Calculated properties

crystal & symmetry & system & method & remark & result & measured \\
\hline
Co₂FeNi₂ & R3m, #160 & +1.5% biaxial strain in the (0001) plane, other dimensions held & DFT-r2SCAN & - & average DOS within approximately ±0.2 eV of the Fermi level 1.023 states/eV per atom; near-EF spin polarization -74.40 %; maximum site-projected spin moment 2.817 Bohr magnetons & - \\
Se₂Te₄V₃ & P3m1, #156 & spins ferromagnetic & DFT (LDA) & doubtful: it includes the strain energy of another functional's geometry & enthalpy of formation -0.39 eV/atom & - \\
B₂S₃ & P3₁21, #152 & - & MACE-MPA-0+D3(BJ) (machine-learned potential) & - & compression modulus 30 GPa & - \\
β-OPb & - & -1.6% uniaxial strain along [001] & rev-vdW-DF2 & - & volume 19.6 Å³/atom & unstrained OPb (Pbcm): volume = 19.08 Å³/atom (diffraction) \\
Au₂In₄Pd & R3̄m, #166 & - & vdW-DF-C09 & - & enthalpy of formation -0.21 eV/atom & - \\
Co₄MoTa₅ & P4/mmm, #123 & - & DFT-r2SCAN & - & average DOS within approximately ±0.2 eV of the Fermi level 1.042 states/eV per atom & - \\
Co₃Ni₂PtRh₂ & Cm, #8 & - & DFT-r2SCAN & - & average DOS within approximately ±0.2 eV of the Fermi level 0.877 states/eV per atom; near-EF spin polarization -62.89 %; maximum site-projected spin moment 2.133 Bohr magnetons & - \\
CsUZrTe5 & Pmma & +2.25% shear strain between [001] and [010] & PBEsol+D3(BJ)-ATM & - & calculated E_gap 0.00 eV & - \\